Crystal, Symmetry, System, measured, Functional, Cell volume per atom [Å^3/atom]
AlN (aluminum nitride), "Fm-3m, #225", ε_biax = +2.4% in the (001) plane, unstrained AlN (P63mc): volume 10.43 Å³/atom (diffraction), MEAM (force field), 8.8
BaSO4 (barium sulfate), "I4_1/amd, #141", -, BaSO4 (Pnma): volume 14.44 Å³/atom (diffraction), r²SCAN, 16.1